First-principles data

Nb2WVS8 in Pmm2 was studied in rVV10, where its volume per atom equals 19.3 Å3/atom. Within TM, BaAg2As2 in I4/mmm (at a pressure of 2 GPa) is found to have a volume per atom of 22.0 Å3/atom. Experiment gives BaAg2As2 (I4/mmm) at ambient pressure a volume of 23.02 Å³/atom (295 K, diffraction). Within HSE, LuGeSi in Cmcm is found to have a volume per atom of 19.4 Å3/atom. Within GGA-PBEsol, Pd10CdGaAs2 in Pmmm (biaxially strained by -1% in the (100) plane) is found to have a volume per atom of 15.3 Å3/atom. rhombohedral arsenic (biaxially strained by +2.4% in the (0001) plane) was studied in PBEsol+D3(BJ), where its volume per atom equals 20.4 Å3/atom. Experimentally, unstrained As (R-3m) has a volume of 21.33 Å³/atom (78 K, diffraction). Within SevenNet-l3i5 (machine-learned potential), CsErCdTe3 in Cmcm is found to have a volume per atom of 39.0 Å3/atom. In the lab, it shows a volume of 36.59 Å³/atom (293 K, diffraction). CClAs in I4mm was studied in HSE06+D3, where its volume per atom equals 37.0 Å3/atom. HfNbCSi in P-3m1 was studied in GGA-PBEsol, where its volume per atom equals 14.4 Å3/atom. Within r²SCAN, W2MoCo3 in Pmm2 (biaxially strained by -1.2% in the (010) plane) is found to have a volume per atom of 12.9 Å3/atom. Sr8Ir4Fe3Co in R3m was studied in r²SCAN, where its volume per atom equals 31.0 Å3/atom. Within PET-OMAD-S (machine-learned potential), GaAl4N2P3 in I-4m2 (ε_[001] = -0.5%, uniaxial) is found to have a volume per atom of 15.7 Å3/atom. half-Heusler MgPtSn was studied in r2SCAN+rVV10, where its volume per atom equals 20.6 Å3/atom. bismuth disulfide (BiS2) in C2/m was studied in PET-OMAD-S+D3(BJ) (machine-learned potential), where its volume per atom equals 23.7 Å3/atom. Within GGA-PBEsol, CsGdO2 in P63/mmc (biaxially strained by +3% in the (0001) plane) is found to have a volume per atom of 19.4 Å3/atom. TiZr2C2 in Immm (biaxially strained by +3% in the (001) plane) was studied in HSE, where its volume per atom equals 14.9 Å3/atom. Within r²SCAN, Ba2ZnN2 in I4/mmm is found to have a volume per atom of 22.5 Å3/atom. As measured, it has a volume of 22.51 Å³/atom (diffraction). Na3ClBr2 in P-3m1 was studied in GGA-PBEsol, where its volume per atom equals 24.6 Å3/atom. Ni5CuGe2 in R-3m was studied in PET-OMat-S (machine-learned potential), where its volume per atom equals 11.6 Å3/atom. Cu3Pd3In2SnSb in Pm (biaxially strained by +0.5% in the (001) plane) was studied in r²SCAN, where its volume per atom equals 18.0 Å3/atom. Within r²SCAN, Mg4SnSiO8 in P3m1 (ε_[1-100] = -1%, uniaxial) is found to have a volume per atom of 11.2 Å3/atom. Within r²SCAN, La5Si2O12 in C2/m is found to have a volume per atom of 14.3 Å3/atom. Within GGA-PBEsol, diamond (carbon) is found to have a volume per atom of 5.6 Å3/atom. In experiments on it, the volume is 5.67 Å³/atom (293 K, diffraction). InGa3PSb3 in Amm2 (-3% biaxial strain in the (100) plane) was studied in PET-MAD-S 1.6 (machine-learned potential), where its volume per atom equals 26.8 Å3/atom. Within LAK, Au2CuSn in Fm-3m (at a pressure of 2 GPa) is found to have a volume per atom of 18.7 Å3/atom.